When BAs (F-43m) is measured, the band gap is 1.82 eV (cubic (zinc blende), single crystal, 300 K, UV-visible absorption). At the HSE06 level, cubic BAs (F-43m) shows a calculated bandgap of 1.8 eV.
At the sX-LDA level, In2Ga2N3As (P3m1) shows a calculated bandgap of 0.0 eV.
According to r²SCAN, the tetragonal OsK2RbO4 (100) surface (I-4m2) (thickness t = 15.8 Å) has a calculated bandgap of 0.0 eV.
At the sX-LDA level, CsBeF3 (P212121) shows a calculated bandgap of 8.9 eV.
According to HSEsol, the orthorhombic NiCoB (010) surface (Fdd2) (thickness t = 4.6 Å) has a calculated bandgap of 0.0 eV.
At the WC level, the (110) surface of MgY2 (P4/mmm) (10.3 Å film) shows a calculated bandgap of 0.0 eV.
According to HISS, a freestanding sheet of trigonal TaSeTe (P3m1) (2 ML) has a calculated bandgap of 0.0 eV.
According to rev-vdW-DF2, the tetragonal InPd4Y5 (101) surface (P4/mmm) (thickness t = 6.9 Å) has a calculated bandgap of 0.0 eV.
At the r²SCAN level, the tetragonal SnPt8 (110) surface (I4/mmm) (thickness t = 11.8 Å) shows a calculated bandgap of 0.0 eV.
According to GGA-PBEsol, Y4InS3 (I4/mmm) has a calculated bandgap of 0.0 eV.
According to HSE12s, the (100) surface of Rb5Cl4I (C2/m) (13.6 Å film) has a calculated bandgap of 4.0 eV.
According to HSE06, the (100) surface of SrFe2NAs (Cmcm) (5.8 Å film) has a calculated bandgap of 0.0 eV.